Simulation summary

FeCo4Ni3 (P3m1) by PET-OMat-S (machine-learned potential) -> G_VRH 84.07 GPa, Hill-averaged Young's modulus 214.4 GPa, C11 301.0 GPa, C12 130.7 GPa, C13 72.51 GPa, C33 283.7 GPa
SnO2 (Pbca) by GGA-PBEsol -> G_VRH 72.23 GPa, Hill-averaged Young's modulus 189.3 GPa, ν_VRH 0.310, longitudinal acoustic velocity (polycrystalline average) 6.331 km/s, aggregate shear-wave velocity VS 3.320 km/s; vs experiment: SnO2 (P42/mnm): shear modulus 98 GPa (polycrystal, 293 K), Young's modulus 263 GPa (298 K), Poisson's ratio 0.29 (single crystal, Voigt-Reuss-Hill average of ultrasonic elastic constants); SnO2 (cassiterite, P42/mnm): longitudinal speed of sound 6.95 km/s; SnO2 (rutile, P42/mnm): transverse speed of sound 3.818 km/s (298 K, Hill average from single-crystal constants, ultrasonic pulse)
FeAl (Pm-3m) by MACE-MPA-0 (machine-learned potential) -> G_VRH 90.32 GPa, Hill-averaged Young's modulus 223.0 GPa; vs experiment: Young's modulus 261 GPa (B2)
SnBiSbSe4 (R3m) by DFT-LDA -> G_VRH 30.85 GPa, Hill-averaged Young's modulus 76.66 GPa, C11 101.0 GPa, C12 28.03 GPa, C13 33.22 GPa, C33 63.89 GPa
TiCu (P63/mmc) by EAM (force field) (remark: doubtful: it relaxed to a cell whose proportions differ from the given one's by over 8%) -> G_VRH 31.15 GPa, Hill-averaged Young's modulus 84.32 GPa, C11 133.7 GPa, C12 96.27 GPa, C13 55.08 GPa, C33 183.4 GPa; vs experiment: TiCu (amorphous): Young's modulus 96.7 GPa (293 K)
rutile (TiO2) by GGA-PBEsol -> G_VRH 110.5 GPa, Hill-averaged Young's modulus 285.6 GPa, C11 278.0 GPa, C12 199.2 GPa, C13 163.3 GPa; vs experiment: shear modulus 108.1 GPa (rutile, isotropic polycrystalline average), Young's modulus 283 GPa (rutile, ceramic), C11 269 GPa (rutile, 298 K), C12 177 GPa (rutile, 298 K), C13 149 GPa (rutile, single crystal, 293 K)
Mg2ZrSiO6 (R3) by rigid-ion Morse (force field) -> G_VRH 74.04 GPa, Hill-averaged Young's modulus 192.2 GPa, C11 331.8 GPa, C12 143.6 GPa, C13 74.27 GPa, C33 226.0 GPa
Ti3SiC4 (P-43m) by SevenNet-l3i5 (machine-learned potential) -> G_VRH 32.77 GPa, Hill-averaged Young's modulus 92.17 GPa, C11 195.9 GPa, C12 148.1 GPa, C44 40.47 GPa, ν_VRH 0.406
MoSi3C4 (P3m1) by MACE-MPA-0 (machine-learned potential) -> G_VRH 102.7 GPa, Hill-averaged Young's modulus 260.5 GPa, C11 343.7 GPa, C12 98.74 GPa, C13 105.1 GPa, C33 378.8 GPa
CaMgHf2P4 (P4/mmm) by MACE-MPA-0 (machine-learned potential) -> G_VRH 58.65 GPa, Hill-averaged Young's modulus 146.0 GPa, C11 217.6 GPa, C12 26.94 GPa, C13 35.60 GPa, C33 227.0 GPa
Zr3TaC4 (Pm-3m) by GGA-PBEsol (remark: doubtful) -> G_VRH 193.6 GPa
CuAu-ordered In0.5Ga0.5P by DFT-LDA -> G_VRH 42.21 GPa, Hill-averaged Young's modulus 107.1 GPa, C11 140.7 GPa, C12 31.58 GPa, C13 57.77 GPa